{"compound": "ordered Ga0.375Al0.625P0.875As0.125", "space_group": "R3m, No. 160", "system": "(0001)-plane biaxial strain: -1.5%", "method": "MACE-MPA-0 (machine-learned potential)", "energy relative to the unstrained cell [meV/atom]": 5.606, "mean in-plane stress, positive in tension [GPa]": -2.870}
{"compound": "In3GaAl2Sb6", "space_group": "C222", "method": "r2SCAN", "hole mass (harmonic mean over directions) [m_e]": 0.093}
{"compound": "potassium sodium phosphide (KNa2P)", "space_group": "R3m, No. 160", "method": "rSCAN", "calculated smallest direct gap [eV]": 0.364}
{"compound": "C16H11IO", "space_group": "P1", "method": "r2SCAN+rVV10", "remark": "doubtful", "mean electron effective mass [electron masses]": 5.01}
{"compound": "hafnium zirconium tungsten nitride (Hf3Zr2WN6)", "space_group": "P3m1, No. 156", "method": "HISS", "volume [Å³ per atom]": 11.3}
{"compound": "C5BCl2MnO5", "space_group": "Fdd2, No. 43", "system": "under 2 GPa", "method": "r2SCAN+D3(BJ)", "mean electron effective mass [electron masses]": 2.02}
{"compound": "Ni5Cu7 intermetallic", "space_group": "P3m1, No. 156", "system": "(0001)-plane biaxial strain: -2.4%", "method": "PET-OMat-S (machine-learned potential)", "volume [Å³ per atom]": 10.9}
{"compound": "CCl2F2", "space_group": "Fdd2, No. 43", "expt.": "a = 10.168, b = 14.964, c = 5.1 Å (1.5 K, powder neutron diffraction, on the paper's own axes)", "method": "r2SCAN+D3(BJ)", "lattice constant b [Å]": 14.77, "lattice constant c [Å]": 5.068, "density [g/cm³]": 2.133, "mean distance to the nearest neighbour [Å]": 1.511}